In2Au3Sb5 (R3m); HISS; density of states within about 0.2 eV of the Fermi energy 0.415 states/eV per atom
N<sub>2</sub>O (Pnma), at 2 GPa; evGW0@PBEsol; computed E<sub>g</sub>^dir 10.72 eV
CuLi<sub>2</sub>P (F-43m); PET-OMat-S (machine-learned potential); VRH shear modulus G 43.91 GPa; Young's modulus E in the Hill approximation 110.2 GPa; elastic stiffness c11 103.2 GPa; elastic stiffness c12 60.60 GPa; elastic stiffness c44 70.94 GPa; Poisson's ratio ν<sub>H</sub> in the Hill approximation 0.255
In6P3BiSb2 (P3m1); DFT (r2SCAN) (remark: without LO-TO splitting); maximum zone-center phonon frequency (no LO-TO splitting) 310 1/cm
AsCaFMgO<sub>4</sub> (C2/c); r²SCAN+D3(BJ)-ATM; atomic volume 12.0 Å³ per atom [measured: volume = 12.11 Å³/atom (diffraction)]
CaMgAsCl (R-3m); r²SCAN+D4; atomic volume 24.5 Å³ per atom
Br<sub>6</sub>CdLi<sub>2</sub>Pb (R3); PET-OMat-S (machine-learned potential); formation energy per atom -1.26 eV atom⁻¹
ordered Cd<sub>0.2</sub>Zn<sub>0.8</sub>S<sub>0.8</sub>Te<sub>0.2</sub> (R3m); DFT-PBEsol; elastic stiffness c44 22.36 GPa; Poisson's ratio ν<sub>H</sub> in the Hill approximation 0.319; polycrystalline longitudinal sound velocity 4.628 km/s; speed of sound (shear waves, polycrystal) 2.384 km/s; elastic-constant Debye temperature T<sub>D</sub> 283.9 K
CaF<sub>5</sub>Pd (C2/c); DFT (r2SCAN); softest optical mode frequency at q = 0 (negative if unstable) 21.29 1/cm
AgGaS<sub>2</sub> (Cc); mTASK; computed E<sub>g</sub>^dir 2.502 eV [measured: AgGaS2 (chalcopyrite, I-42d): band gap = 2.69 eV (300 K, direct)]
wolframite-type MoNiO<sub>4</sub>, +1% biaxial strain in the (010) plane; DFT-PBEsol (remark: not the ground state); total magnetic moment per atom 0.33 μ_B/atom
half-Heusler CuMgSb; PET-OMat-S (machine-learned potential); atomic volume 20.2 Å³ per atom [measured: volume = 19.55 Å³/atom (diffraction)]
CdS<sub>5</sub>Sr<sub>4</sub> (I4/mmm); DFT-PBEsol; computed band gap 1.58 eV
H<sub>2</sub>O<sub>3</sub>PRbS (Cm); DFT (r2SCAN); computed E<sub>g</sub>^dir 5.319 eV
Ag2CdSiSe3Te (Cm), +3% biaxial strain in the (100) plane; PET-OMAD-S (machine-learned potential); strain energy 11.51 meV atom⁻¹; average in-plane stress (tensile positive) 2.326 GPa
NbMo2 (Fd-3m); SevenNet-0 (machine-learned potential); compression modulus 192 GPa